CsLi₂F₃ (I4/mmm, no. 139) by RPA@r2SCAN => enthalpy of formation -3.00 eV/atom
cubic BP, -3.6% axial strain along [001] at fixed cross-section by TASK => theoretical lowest direct band-gap energy E_dir 3.236 eV [measured: BP (F-43m): smallest direct gap = 4.25 eV (film, photo- and electroreflectance)]
NbTe₂ (P6₃/mmc, no. 194) by rVV10 => atomic volume 27.7 A^3/atom [measured: NbTe2 (C2/m): volume = 26.20 Å³/atom (diffraction)]
Ni3Ge (P63/mmc) by PBEsol+DMFT => largest lasting magnetic moment of any d shell in the paramagnetic regime 0.078 μ_B, instantaneous d-shell moment (maximum over sites) 0.999 μ_B, mass enhancement factor 1.459